According to rVV10, an isolated sheet of aurous iodide in P4$_{2}$/ncm (1 layer) has a theoretical electronic band gap of 1.7 eV. According to HSE06@PBE, SiGe in I-4m2 (under -0.8% of biaxial strain in the (001) plane) has a theoretical largest energy gap near the Fermi level of 0.945 eV and a theoretical HOMO-LUMO gap of 0.945 eV. Measurements on Si0.5Ge0.5 (alloy, amorphous) find an optical gap of 1.45 eV (film, hydrogenated a-Si,Ge:H, about 50 at.% Ge, glow discharge, Tauc plot). According to GGA-PBEsol, CaAl$_{2}$C$_{2}$ in P2/m has a density of states within about 0.2 eV of the Fermi energy of 0.270 states/eV per atom. At the PBE+D3(BJ) level, a sheet of Sb4S3Se3 in Pm (2 layers) shows an ionization potential (IP) of 5.1 eV. At the GGA-PBEsol level, a neutral Mg interstitial in Mg2NCl in R-3m (28-atom cell, from the pure elements) shows a defect formation energy of 6.5 eV. At the GGA-PBEsol level, a (10$\bar{1}$0) slab of AuCuSb$_{2}$ in P$\bar{3}$m1 (14.9 Å film) shows a density of states within about 0.2 eV of the Fermi energy of 0.350 states/eV per atom. At the GGA-PBE level, a (100)-oriented film of germanium(IV) oxide (about 11 Å thick, with Se for the outermost O) shows a work function of 4.6 eV. At the GGA-PBE level, a (001) slab of hexagonal lanthanum sesquioxide (18.1 Å film) (remark: doubtful: it includes the strain energy of another functional's geometry) shows a specific surface energy of 0.6 J m-2. At the HSEsol level, ordered CuBr$_{0.25}$Cl$_{0.75}$ in P$\bar{4}$3m shows a theoretical electronic band gap of 2.3 eV. At the GGA-PBEsol level, a (10$\bar{1}$0) slab of AuCuGe$_{2}$ in P$\bar{3}$m1 (13.7 Å film) (remark: doubtful) shows a density of states within about 0.2 eV of the Fermi energy of 0.361 states/eV per atom. At the LDA level, the (100) surface of Ca2CuO2Cl2 in I4/mmm (7.6 Å film) shows a density of states within about 0.2 eV of the Fermi energy of 0.321 states/eV per atom. According to GGA-PBEsol, a (010) slab of TiMo$_{3}$CN in Imm2 (8.5 Å film) has a specific surface energy of 2.3 J m-2. According to GGA-PBEsol, the (11-20) surface of WSiC2 in R3m (7.7 Å film) has an average nearest-neighbor distance ⟨d$_{NN}$⟩ of 1.887 Å, a vertical distance between the film's topmost and bottommost nuclei of 6.493 Å and a minimum atomic pair distance r$_{min}$ of 1.800 Å. At the LDA level, a (11$\bar{2}$0) slab of ordered Mg$_{0.5}$Zn$_{0.5}$S$_{0.5}$Se$_{0.5}$ in P3m1 (4.0 Å film) shows an electron affinity of 3.6 eV. At the AM05 level, Ag at the Cu position in SnCuPF in P4/mmm (25% Ag) shows a density of states within about 0.4 eV of the Fermi energy of 0.156 states/eV per atom. At the GGA-PBEsol level, a (11$\bar{2}$0) slab of CuPt-ordered GaAs$_{0.5}$Sb$_{0.5}$ (4.2 Å film) shows a theoretical electronic band gap of 1.2 eV. In the lab, bulk GaAs0.5Sb0.5 (alloy, F-43m) shows a band gap of 0.81 eV. At the HSE06@PBE level, a (110) slab of lithium zinc nitride in F$\bar{4}$3m (7.0 Å film) shows a theoretical minimum vertical band gap of 1.469 eV. Measurements on bulk LiZnN (F-43m) find a band gap of 1.98 eV (photoacoustic spectroscopy). According to GGA-PBE, a neutral Sn monovacancy (site 1 of 3) in ordered Sn$_{1.5}$GeSi$_{0.5}$N$_{4}$ in Pm (28-atom cell, from the pure elements) has a defect formation energy of 7.5 eV. At the r²SCAN level, a neutral Ge-on-Pb antisite defect in PbGe$_{2}$SeTe$_{2}$ in P3m1 (24-atom cell, from the pure elements) shows a defect formation energy of 0.9 eV. According to GGA-PBE, ordered Sn$_{0.5}$Si$_{0.5}$O$_{2}$ in C222$_{1}$ has an electron effective mass of 0.58 mₑ. At the GFN1-xTB (tight binding) level, O at the N position in B$_{2}$NAs in C2/m (under +3% of biaxial strain in the (010) plane (on the ordered crystal's own axes), 25% O) shows a density of states within about 0.4 eV of the Fermi energy of 0.194 states/eV per atom. At the LAK level, ordered Ba$_{0.5}$Sr$_{0.5}$FI in Imma (remark: doubtful: it includes the strain energy of another functional's geometry) shows an energy relative to the composition-weighted average of BaFI and SrFI in their P4/nmm forms of 16.44 meV per atom. At the MACE-MPA-0+D3(BJ) (machine-learned potential) level, an isolated sheet of plumbous oxide in Pmn2$_{1}$ (1 layer) (remark: doubtful) shows a cleavage energy E$_{cl}$ of 0.5 J m-2. At the LDA level, a (11$\bar{2}$0) slab of Cr$_{2}$SbTe in P$\bar{6}$m2 (8.0 Å film) shows a density of states within about 0.2 eV of the Fermi energy of 0.574 states/eV per atom, a spin polarisation near the Fermi level of 25.17 % and a maximum spin magnetic moment on a single atom of 3.808 μB. According to LDA, PbGeSe$_{2}$ in I4$_{1}$/amd has a ΔE$_{f}$ of -0.3 eV/atom. According to GGA-PBE, a (010) slab of TiGeO$_{4}$ in Cmmm (6.4 Å film) has a specific surface energy of 0.6 J m-2. At the r²SCAN level, a (100)-oriented film of MgFeF$_{4}$ (about 10 Å thick ({110} on the underlying tetragonal axes), with H for the outermost F) shows a net magnetic moment μ of 0.7 μ_B/atom. At the r2SCAN+rVV10 level, Sb at the Se position (next to 3 W) in TaWS$_{2}$Se$_{2}$ in P3m1 (1 in 8) shows a substitution energy of 2.3 eV. According to r²SCAN, ordered ScIn$_{0.5}$Ga$_{0.5}$O$_{3}$ in Cm has a theoretical largest energy gap near the Fermi level of 4.090 eV and a theoretical HOMO-LUMO gap of 4.090 eV. According to GGA-PBEsol, a (111) slab of CaF2-type nickel disilicide (9.4 Å film) has a work function of 4.5 eV. When NiSi2 (Fm-3m) is measured, the work function is 5.03 eV. At the GGA-PBE level, Ge at the C position in TaMoCN in R3m (1 in 7) (remark: doubtful: it includes the strain energy of another functional's geometry) shows a substitution energy of 3.1 eV. At the r²SCAN level, Ge at the In position (site 2 of 2) in ordered In$_{2}$S$_{2.5}$Se$_{0.5}$ in C2 (1 in 16) shows a unit cell dimension a of 11.53 Å, a length of lattice vector b of 6.625 Å, a c-axis lattice parameter of 7.139 Å, an average distance from the impurity site to the 6 nearest atoms of 2.590 Å and a volumetric strain based on volume per atom of -0.405 %.